- ZnIn2O4 (space group Pnma), +2.4% uniaxial strain along [100], other dimensions held: MACE-MPA-0 (machine-learned potential) strain energy per atom 5.366 meV per atom, longitudinal stress in uniaxial tension (+) or compression (−) 5.252 GPa
- Pt3Fe (space group C2/m, no. 12): DFT (PBEsol) (remark: not the ground state) ρ_calc 18.58 g/cm3, mean NN distance 2.681 angstrom, a-axis lattice constant 9.070 angstrom, cell length b 2.722 angstrom, lattice parameter c 4.724 angstrom, angle between the a and c axes of the conventional cell 100.7 °; vs experiment: Pt3Fe (isoferroplatinum, Pm-3m): density = 18.41 g/cm³ (calculated from X-ray cell)
- VN (space group Fm-3m, no. 225), on the lattice of NbN: SCAN DOS near EF (about ±0.2 eV) 1.109 states/eV per atom, spin polarisation of the electronic states near the Fermi level 87.67 %, maximum site-projected spin moment 1.823 Bohr magnetons
- Pd (space group Fm-3m): PET-OMAD-S (machine-learned potential) B0 206 GPa; vs experiment: bulk modulus = 195 GPa (corrected for zero-point effects)
- AgCu4NiSn2 (space group R3m), at 8 GPa: DFT (PBEsol) a-axis lattice constant 4.252 angstrom, lattice parameter c 20.91 angstrom, ρ_calc 10.02 g/cm3, mean NN distance 2.531 angstrom, shortest center-to-vertex distance in the Ni coordination polyhedron 2.451 angstrom, largest Ni–ligand distance in the first coordination shell 2.598 angstrom
- Li2TaNbO6 (space group R3, no. 146), +1.6% biaxial strain in the (0001) plane, other dimensions held: PBEsol0 calculated band gap Eg 5.66 eV
- As4SeO (space group Pc, no. 7): rev-vdW-DF2 average volume per atom 20.4 Å³/atom
- MnS (space group I-4m2, no. 119), -1% biaxial strain in the (001) plane: DFT (PBE) magnetic moment 0.00 μB per atom
- Mn3Co6Al2Sb (space group P-3m1, no. 164): DFT (PBE) magnetic moment 1.17 μB per atom
- SrCaCd4Bi4 (space group P2/m), +3% biaxial strain in the (001) plane: DFT (PBEsol) a-axis lattice constant 7.950 angstrom, cell length b 4.949 angstrom, lattice parameter c 8.071 angstrom, ρ_calc 7.390 g/cm3, mean NN distance 3.029 angstrom, shortest center-to-vertex distance in the Bi coordination polyhedron 2.944 angstrom
- Ag3In4Sb (space group Pm, no. 6): DFT (PBEsol) DOS near EF (about ±0.2 eV) 0.367 states/eV per atom
- Pr2TiCoO6 (space group Fm-3m, no. 225): DFT (PBEsol) average volume per atom 11.0 Å³/atom
- ScN (space group P6_3/mmc, no. 194): PET-MAD-S 1.6 (machine-learned potential) average volume per atom 13.3 Å³/atom; vs experiment: ScN (Fm-3m): volume = 11.46 Å³/atom (diffraction)
- rock salt TlI: r2SCAN meta-GGA calculated band gap Eg 2.57 eV; vs experiment: TlI (Cmcm): band gap = 2.79 eV
- Au2InGaO4 (space group C2/m, no. 12): vdW-DF (remark: doubtful: it includes the strain energy of another functional's geometry) formation energy per atom -1.06 eV/atom
- Rb2LiLuCl6 (space group R-3m, no. 166): r2SCAN+rVV10 conduction-band effective mass 0.89 m0
- Ga2AlAs3 (space group Imm2, no. 44): DFT (PBEsol) mean NN distance 2.452 angstrom, a-axis lattice constant 4.013 angstrom, cell length b 12.03 angstrom, lattice parameter c 5.661 angstrom, mean distance d_avg of the 4 nearest atoms from the As site 2.455 angstrom
- Ga2TeSe (space group R3m, no. 160), +2.25% uniaxial strain along [1-100]: PBE+D3(BJ) lowest optical phonon frequency at Γ (imaginary shown as negative) 48.75 1/cm
- SbSI (space group Pnma, no. 62), +1% biaxial strain in the (001) plane: PBE+D3(BJ) largest Sb–ligand distance in the first coordination shell 2.695 angstrom, out-of-plane strain ε⊥ for the (001) orientation -0.810 %
- HfSSe (space group P3m1, no. 156), P3m1 order with 50% unlike pairs: r2SCAN+D3(BJ) average volume per atom 23.6 Å³/atom
- CaRuO2S (space group P4/mmm, no. 123): WC calculated band gap Eg 0.00 eV
- ScInSe3 (space group I-4m2, no. 119), +1.5% biaxial strain in the (001) plane: DFT (PBEsol) average volume per atom 26.4 Å³/atom
- Nb4GeC3 (space group P-43m, no. 215): DFT-LDA (remark: without LO-TO splitting) top zone-centre optical mode 653 1/cm
- LiRuN (space group P6_3mc, no. 186), +2.4% biaxial strain in the (0001) plane, other dimensions held: SevenNet-0 (machine-learned potential) (remark: without LO-TO splitting) top zone-centre optical mode 397 1/cm